Computed values

Task: estimate the LDA result for ScGaAlN3 (space group I4mm) (-2% biaxial strain in the (001) plane).
Answer: volume per atom 9.3 Å³/atom

Q: What does MACE-MPA-0 (machine-learned potential) give for Co3Au3PdZn (space group P4mm)?
A: The ΔEf is 0.10 eV atom⁻¹.

Q: What does SCAN give for hexagonal ZnTe (space group P63mc)?
A: The volume per atom is 28.1 Å³/atom.
Measurements on it find a volume of 27.59 Å³/atom (diffraction).

Q: What does PBEsol give for GdGa (space group Cmcm) ((001)-plane biaxial strain: +1%, cell clamped out of plane)?
A: The total magnetic moment per atom is 3.74 μB/atom.

Task: estimate the HSE06@PBE result for rutile HfO2 (space group P42/mnm).
Answer: computed Eg 5.82 eV
Measurements on HfO2 (phase not stated) find a band gap of 6.07 eV.

Task: estimate the LDA result for LiRh (space group P-6m2) ((0001)-plane biaxial strain: -1%).
Answer: minimum optical phonon frequency ω_min at the Γ point (imaginary modes negative) 189.9 cm⁻¹

Task: estimate the r2SCAN result for L12 Fe3Pd (space group Pm-3m) (3 GPa).
Answer: density of states N(E) averaged over approximately EF ± 0.2 eV 0.855 states/eV per atom, mean Fermi velocity ⟨vF⟩ 3.124 10⁵ m/s, spin polarization around the Fermi energy -72.70 % and max. atomic spin moment ms 3.189 μ_B

Task: estimate the EAM (force field) result for B2 AlPt (remark: without LO-TO splitting).
Answer: highest optical phonon frequency at Γ 199 cm⁻¹